DFT results

compound; symmetry; system; experimental value; functional; remark; result
Ge4SSe2Te; Pm; -1% biaxial strain in the (001) plane; -; r2SCAN+rVV10; -; hole conductivity effective mass (directional harmonic mean) 0.254 mₑ
ferroelectric LiTaO3; -; (11-20) plane strained biaxially by +1.2%; -; PBEsol; -; "hole conductivity effective mass (directional harmonic mean) 1.918 mₑ; strain energy 2.462 meV atom⁻¹; average in-plane normal stress (+ tensile, − compressive) 3.453 GPa"
SrBi2O4; -; ultrathin sheet, in-plane strain: +1.5%, biaxial; -; PBE; -; "hole conductivity effective mass (directional harmonic mean) 2.977 mₑ; strain energy 1.569 meV atom⁻¹; average in-plane stress (tensile positive) 1.065 N/m"
AlGa3O6; Cm, #8; -1% [001] uniaxial strain; -; PBE; doubtful; hole conductivity effective mass (directional harmonic mean) 3.550 mₑ
rock-salt MgSe; -; -; -; GLLB-SC; -; hole conductivity effective mass (directional harmonic mean) 0.436 mₑ
Pb5HgS3Te3; P3m1, #156; -; -; r2SCAN; -; hole conductivity effective mass (directional harmonic mean) 0.778 mₑ
h-BN; P63/mmc; -1% biaxial strain in the (0001) plane; -; r2SCAN; doubtful; hole conductivity effective mass (directional harmonic mean) 1.221 mₑ
Zr5SiN8; I-4, #82; -; -; mBJ; doubtful; hole conductivity effective mass (directional harmonic mean) 1.797 mₑ
cubic CsPbBr3; -; sheared by +0.75% between the [001] and [110] axes; unstrained CsPbBr3 (Pnma): hole mass = 0.26 m_e (angle-resolved photoelectron spectroscopy); PBEsol; -; "hole conductivity effective mass (directional harmonic mean) 0.137 mₑ; strain energy 0.028 meV atom⁻¹; shearing stress (τ) 0.030 GPa"
wurtzite AlN; P63mc; +1% uniaxial strain along [0001], other dimensions held; -; PBEsol; -; "hole conductivity effective mass (directional harmonic mean) 0.654 mₑ; strain energy 1.106 meV atom⁻¹; uniaxial stress (+ tensile, − compressive) 3.562 GPa"
GeSi4C5; R3m; -; -; GFN1-xTB (tight binding); -; "hole conductivity effective mass (directional harmonic mean) 0.683 mₑ; Hill shear modulus 131.6 GPa; Young's modulus E in the Hill approximation 322.8 GPa; elastic stiffness c11 396.5 GPa; elastic stiffness c12 110.7 GPa"
Sn2Ge3Te5; C2/m; -; -; rev-vdW-DF2; -; hole conductivity effective mass (directional harmonic mean) 0.051 mₑ
Re2O4Cl5; P1, #1; (001) plane strained biaxially by +0.75%; -; r2SCAN+rVV10; doubtful; hole conductivity effective mass (directional harmonic mean) 5.436 mₑ
KLaTi2O6; Amm2, #38; -; -; PBEsol; doubtful; hole conductivity effective mass (directional harmonic mean) 1.432 mₑ
Zn10SSe8Te; Cm, #8; -; -; PBE+D3(BJ); doubtful; hole conductivity effective mass (directional harmonic mean) 0.285 mₑ
SnSi4C5; R3m; -; -; LDA; -; hole conductivity effective mass (directional harmonic mean) 0.617 mₑ
Pb4STe3; Pm, #6; -; -; PBEsol; doubtful; hole conductivity effective mass (directional harmonic mean) 0.135 mₑ
Pb2HfZrO6; P4/mmm, #123; -; -; PBE; doubtful; hole conductivity effective mass (directional harmonic mean) 0.450 mₑ
CdGeO3; R-3c, #167; (0001)-plane biaxial strain: +2%, cell clamped out of plane; -; WC; -; hole conductivity effective mass (directional harmonic mean) 2.043 mₑ
MoSe2; -; ultrathin sheet; -; PBEsol+SOC; -; hole conductivity effective mass (directional harmonic mean) 0.582 mₑ
CsPbBrCl2; P4/mmm, #123; (100) plane strained biaxially by -3%; -; GLLB-SC; -; hole conductivity effective mass (directional harmonic mean) 0.187 mₑ
Cu2Se; Pn-3m, #224; at p = 4.5 GPa; Cu2Se (phase not stated) at ambient pressure: hole mass = 0.5 m_e (300 K, approximate); PBEsol+D3; doubtful; hole conductivity effective mass (directional harmonic mean) 0.536 mₑ
Lu2Ge2O5; P-3m1; -; -; r2SCAN+rVV10; -; hole conductivity effective mass (directional harmonic mean) 1.524 mₑ
AgTaS3; R3c, #161; -; -; r2SCAN; -; hole conductivity effective mass (directional harmonic mean) 0.853 mₑ
PbAl2HfO6; P4/mmm; at 2 GPa; -; PBE; -; hole conductivity effective mass (directional harmonic mean) 0.443 mₑ
CaSrTi2O6; P4/mmm; -; -; RPBE; doubtful; hole conductivity effective mass (directional harmonic mean) 1.184 mₑ
HfSi5N8; F-43m; -; -; GFN1-xTB (tight binding); doubtful; hole conductivity effective mass (directional harmonic mean) 5.929 mₑ
Sc6InN7; Immm, #71; sheared by +2.25% between the [100] and [001] axes; -; LDA; doubtful: the gap is so narrow that the bands may be inverted; hole conductivity effective mass (directional harmonic mean) 0.436 mₑ
Mg5S4Te; I-4m2, #119; -; -; r2SCAN; -; hole conductivity effective mass (directional harmonic mean) 0.627 mₑ
Pb2SnTiO6; R3m, #160; -; -; PBEsol+U; -; hole conductivity effective mass (directional harmonic mean) 0.885 mₑ
HfZrGeSiO8; I-4, #82; +1.5% [100] uniaxial strain; -; PBE; -; "hole conductivity effective mass (directional harmonic mean) 1.450 mₑ; strain energy 1.956 meV atom⁻¹; uniaxial stress (+ tensile, − compressive) 4.268 GPa"
4H-Si; -; (11-20)-plane biaxial strain: +3%, cell clamped out of plane; unstrained Si (phase not stated): hole mass = 0.16 m_e (smallest effective mass); PBE; -; "hole conductivity effective mass (directional harmonic mean) 0.252 mₑ; strain energy 23.85 meV atom⁻¹; average in-plane normal stress (+ tensile, − compressive) 5.930 GPa"